- Ba$_{3}$SiO (#74): DFT (r2SCAN) volume 30.9 Å³/atom
- PbCdSSe (#186): DFT (r2SCAN) volume 32.1 Å³/atom
- ordered Sn$_{0.5}$Ge$_{0.25}$Si$_{0.25}$ (#156), -0.75% biaxial strain in the (11-20) plane: DFT (r2SCAN) volume 27.7 Å³/atom
- cubic TiS2 (Fd-3m): DFT (LDA) volume 17.9 Å³/atom [measured: TiS2 (C2/m): volume = 39.12 Å³/atom (diffraction)]
- La$_{3}$AuGa$_{2}$ (#123): DFT (r2SCAN) volume 26.9 Å³/atom
- LaScIn$_{2}$N$_{4}$ (#12): DFT (PBEsol) volume 13.6 Å³/atom
- Ti3GaAl2 (Cmmm): PET-OMAD-S (machine-learned potential) volume 15.5 Å³/atom
- Zn$_{2}$Sn$_{2}$AsBi$_{2}$Sb (#1): HISS volume 30.8 Å³/atom
- CsMgCuSe$_{2}$ (#67): PET-OMat-S (machine-learned potential) volume 29.7 Å³/atom
- ordered CaS$_{0.5}$Se$_{0.5}$ (#166), +0.75% biaxial strain in the (0001) plane: PET-OMAD-S (machine-learned potential) volume 24.0 Å³/atom
- La2Pd2SiAs (P-6m2), at 2 GPa: rVV10 volume 22.7 Å³/atom
- In$_{3}$Al$_{2}$N$_{3}$P$_{2}$ (#8): hybrid DFT (HSE06) volume 16.6 Å³/atom
- Ti$_{2}$Pt$_{3}$ (#12): SevenNet-l3i5 (machine-learned potential) volume 15.6 Å³/atom
- HfTi$_{3}$Si$_{2}$C$_{6}$ (#156): SOGGA11 volume 12.7 Å³/atom
- ordered ZnSe$_{0.8}$Te$_{0.2}$ (#119): DFT (r2SCAN) volume 23.8 Å³/atom
- Sc$_{2}$InGaN$_{4}$ (#160): DFT (r2SCAN) volume 11.2 Å³/atom
- SrBe$_{2}$PAs (#107): DFT (PBEsol) volume 17.1 Å³/atom
- Cd$_{2}$SrBr$_{6}$ (#189): AM05 volume 27.7 Å³/atom
- CaSn2Se2S (Amm2): HISS volume 26.0 Å³/atom
- Li$_{3}$Ti$_{3}$Ir$_{3}$Sn$_{2}$Si (#44): DFT (LDA) volume 14.2 Å³/atom
- BeCdSSe (#26): SCAN+rVV10 volume 20.5 Å³/atom
- beta-lutetium pyrosilicate, at 8 GPa: hybrid DFT (HSE06) volume 12.0 Å³/atom [measured: Lu2Si2O7 (C2/m) at ambient pressure: volume = 12.51 Å³/atom (293 K, diffraction)]
- Al$_{5}$N$_{2}$PAs$_{2}$ (#8): PET-OMat-S (machine-learned potential) volume 16.7 Å³/atom
- SnHg$_{2}$ZnTe$_{4}$ (#115): r2SCAN+rVV10+SOC volume 35.0 Å³/atom
- Zr$_{2}$N$_{2}$S (#139): hybrid DFT (HSE06) volume 20.4 Å³/atom [measured: Zr2N2S (P-3m1): volume = 14.43 Å³/atom (diffraction)]
- FeVF$_{6}$ (#225): DFT (r2SCAN) (remark: not the ground state) volume 14.3 Å³/atom
- Pd8Te (I4/mmm), +1% uniaxial strain along [001]: DFT (r2SCAN) volume 15.6 Å³/atom
- AlNbO4 (F-43m), at 8 GPa: DFT (PBEsol) volume 22.0 Å³/atom
- Ga$_{4}$N$_{3}$Sb (#156): hybrid DFT (HSE06) volume 15.3 Å³/atom
- Sn2PtS4Se2 (P3m1): rVV10 volume 23.0 Å³/atom
- Mg2ZnO3 (P-3m1): DFT (PBEsol) volume 9.5 Å³/atom
- V2IrC (R3m), +1% uniaxial strain along [11-20]: SOGGA volume 11.2 Å³/atom